DFT results

Ti2W2C3 [C2/m], (001) surface, 10.3 Å film by hybrid DFT (HSE06) → calculated band gap 0.00 eV
CsCl-type iron monosilicide(110) surface, slab thickness = 9.7 Å by DFT (LDA) → calculated band gap 0.00 eV; vs observed: bulk FeSi (P213): band gap = 0.06 eV (electrical transport)
trigonal Mg₂Al₂Se₅ [No. 164] by HSE12s → calculated band gap 2.27 eV
tetragonal MoRh₂Co(100) surface [No. 139], slab thickness = 5.6 Å by hybrid DFT (HSE06) → calculated band gap 0.00 eV
tetragonal TiTaWAl(110) surface [No. 99], slab thickness = 4.6 Å by PBEsol+DMFT → calculated band gap 0.00 eV
tetragonal NaTlO₂(101) surface [No. 141], slab thickness = 8.5 Å by DFT (r2SCAN) → calculated band gap 1.40 eV
orthorhombic ScPtIn₂ [No. 63] by DFT (r2SCAN) → calculated band gap 0.00 eV
La2Pd2Al3GaGe2 [C2] by mBEEF → calculated band gap 0.00 eV
TaWS3Te [Cm], sheet, 2 layers by HSE06+D3(BJ) → calculated band gap 0.00 eV
MoTe2 [P21/m] by HSE06+D3(BJ) → calculated band gap 0.00 eV; vs observed: MoTe2 (1T', P21/m): optical gap = 0.06 eV (monolayer, mechanically exfoliated, approximate, FTIR absorption)
triclinic Cs₂CdGeSO₃ [No. 1] by hybrid DFT (HSE06) → calculated band gap 3.56 eV
monoclinic Fe₁₂Ir₂AlSn [No. 10] by hybrid DFT (HSE06) → calculated band gap 0.00 eV